{"formula": "CuGaBr4", "sg": "I-4", "case": "with the lattice vectors of CuAlBr4", "xc": "DFT-r2SCAN", "mean distance to the nearest neighbour [Å]": 2.370, "mean distance from the Ga site to its 4 nearest neighbours [Å]": 2.355}
{"formula": "Cd2HgZnTe4", "sg": "Pmm2", "xc": "PET-OMAD-S (machine-learned potential)", "bulk modulus [GPa]": 42}
{"formula": "Sn2PtSe5S", "sg": "Cm", "xc": "DFT-HSE06", "computed band gap [eV]": 1.62}
{"formula": "MoSeTe", "sg": "P-3m1", "xc": "r²SCAN+rVV10", "remark": "without LO-TO splitting", "highest zone-center phonon frequency [cm-1]": 294}
{"formula": "SnHfSiGeO7", "sg": "P1", "xc": "DFT-r2SCAN", "remark": "doubtful: the cell and its end members may not have kept one structure", "energy of mixing from SnHfGe2O7 and SnHfSi2O7 in the C2 structure [meV/atom]": 2.286}
{"formula": "In5PBi2Sb2", "sg": "C2/m", "xc": "DFT-HSE06", "volume [Å³/atom]": 28.8}
{"formula": "HfCoCuAl", "sg": "Pmm2", "xc": "DFT-PBEsol", "density [g/cm³]": 9.633, "mean distance to the nearest neighbour [Å]": 2.461, "lattice constant a [Å]": 2.804, "lattice constant b [Å]": 3.753, "lattice constant c [Å]": 5.373, "mean distance from the Hf site to its 12 nearest neighbours [Å]": 2.779}
{"formula": "LaIrGe", "sg": "P63/mmc", "xc": "HSE03+SOC", "computed band gap [eV]": 0.00, "expt.": "LaIrGe (tI12 (LaPtSi), I41md): band gap = 0 eV (a metal, no gap)"}
{"formula": "Rb2AlH5", "sg": "P4/mmm", "case": "with the lattice vectors of Cs2AlH5", "xc": "DFT-PBEsol", "remark": "without LO-TO splitting", "highest zone-center phonon frequency [cm-1]": 1422}
{"formula": "BaGeP", "sg": "P-6m2", "xc": "HSE03", "bulk modulus [GPa]": 44}
{"formula": "ZnGa2SnN4", "sg": "I-4", "xc": "MACE-MPA-0+D3(BJ) (machine-learned potential)", "elastic constant C44 [GPa]": 121.7, "Poisson's ratio (Hill average)": 0.281, "longitudinal speed of sound in a polycrystal [km/s]": 6.443, "transverse speed of sound in a polycrystal [km/s]": 3.554, "elastic Debye temperature [K]": 508.1}
{"formula": "B19 VPt", "sg": "Pmma", "xc": "r²SCAN+SOC", "volume [Å³/atom]": 14.0, "expt.": "VPt (P4/mmm): volume = 14.08 Å³/atom (diffraction)"}
{"formula": "NaLi3Se2", "sg": "P-4m2", "xc": "PET-MAD-S 1.6+D3(BJ) (machine-learned potential)", "bulk modulus [GPa]": 34}
{"formula": "Ru7Pd", "sg": "Im-3m", "case": "with the lattice vectors of Fe7Pd", "xc": "v2-sregTM", "density of states within about 0.2 eV of the Fermi level [states/eV per atom]": 1.605}
{"formula": "Ba3SrHf2Se8", "sg": "C2", "xc": "MACE-MPA-0 (machine-learned potential)", "formation energy [eV/atom]": -1.71}
{"formula": "CaPdGa2Sn", "sg": "I4mm", "xc": "PET-OMat-S (machine-learned potential)", "volume [Å³/atom]": 21.9}
{"formula": "MgHg4Se5", "sg": "I-4m2", "xc": "DFT-r2SCAN", "remark": "without LO-TO splitting", "highest zone-center phonon frequency [cm-1]": 285}
{"formula": "TiCo2Ga", "sg": "I4/mmm", "xc": "DFT-r2SCAN", "lattice constant a [Å]": 4.098, "lattice constant c [Å]": 5.784, "density [g/cm³]": 8.050, "mean distance to the nearest neighbour [Å]": 2.508, "mean distance from Ti to its 8 nearest neighbours [Å]": 2.508}
{"formula": "YScIn2N4", "sg": "C2/m", "case": "+2.4% biaxial strain in the (001) plane, other dimensions held", "xc": "r²SCAN+rVV10", "energy relative to the unstrained cell [meV/atom]": 18.85, "mean in-plane stress, positive in tension [GPa]": 9.315}
{"formula": "ScInGa2N4", "sg": "Cm", "xc": "DFT-PBEsol", "computed band gap [eV]": 1.36}
{"formula": "CdTa3B8", "sg": "P6/mmm", "xc": "DFT-r2SCAN", "remark": "doubtful", "volume [Å³/atom]": 10.1}
{"formula": "Cs2NaLiSe2", "sg": "P-4m2", "xc": "DFT (LDA)", "computed band gap [eV]": 2.01}
{"formula": "TaZnNi", "sg": "P6_3/mmc", "xc": "HISS", "density of states within about 0.2 eV of the Fermi level [states/eV per atom]": 0.365}
{"formula": "ordered Rb0.6Na0.4I", "sg": "Immm", "xc": "r²SCAN+D3(BJ)-ATM", "hole mass (harmonic mean over directions) [m_e]": 1.107}